Mg1 O3 Sn2 (Pnma)
functional: HSEsol
net magnetic moment μ: 0.00 μB per atom

CuC6O2NH4 (Fdd2)
functional: r²SCAN+rVV10
volume per atom: 10.4 A^3/atom
experiment: volume 11.05 Å³/atom (296 K, diffraction)

Cd1 Mg4 Te5(132) (I-4)
functional: r²SCAN+rVV10
surface formation energy: 0.45 J/m²

Ba5 Ca1 O96 Ta36 (C2)
functional: hybrid DFT (HSE06)
calculated band gap Eg: 3.82 eV

Cu2 Nd4 O7 (C2/m), vacant copper site
functional: r²SCAN, against HSE06's band edges
remark: 4f levels left out
acceptor ionisation energy (EA − EV): 0.72 eV
deepest defect energy level (above the VBM or below the CBM, whichever is closer): 0.72 eV

γ-manganese tetraphosphide(010), without spin polarization
functional: DFT (r2SCAN)
ionization potential: 5.11 eV

SbAsSe3 (Pnma)
functional: r²SCAN+rVV10
heat of formation: -0.19 eV/atom

C36 Ga12 N11 P1 Si36 (Cm)
functional: DFT (r2SCAN)
crystallographic density Dx: 4.00 g cm⁻³
energy relative to the most stable decomposition products: 79 meV/atom
cohesive energy Ec: 5.90 eV/atom

Bi1 In1 Sn4 (C2/m)
functional: r²SCAN+rVV10
volume per atom: 27.6 A^3/atom

La2 O9 Sn3 (P63/mmc)
functional: hybrid DFT (HSE06)
volume per atom: 15.1 A^3/atom

hcp hafnium, Pd as a dilute alloying solute
functional: DFT (r2SCAN)
ΔH_sol(Pd on Hf site): -0.40 eV
enthalpy of solution of Pd substituting for Hf at the solubility limit: 1.14 eV
relaxation volume of Pd on the Hf site: -9.5 Å3

Ag1 B1 O4 Zn2 (P21/c)
functional: hybrid DFT (HSE06)
calculated min. direct gap: 2.69 eV
calculated band gap including spin-orbit coupling: 2.62 eV
crystallographic density Dx: 4.63 g cm⁻³
energy relative to the most stable decomposition products: 56 meV/atom

Ga1 N1 Nb3 (Cmcm)
functional: DFT (r2SCAN)
modulus of rigidity: 101 GPa
Young's modulus (Y): 263 GPa

Al6 Mg1 O10 (Cm), manganese at an interstitial site
functional: DFT (r2SCAN)
remark: with the framework broken
Mn binding energy (one added atom): -4.11 eV

N48 Ni1 W7 Zr24 (Cm)
functional: DFT (r2SCAN)
bulk modulus: 189 GPa

ScGe2 (scandium digermanide) (Cmcm)
functional: DFT (r2SCAN)
net magnetic moment μ: 0.00 μB per atom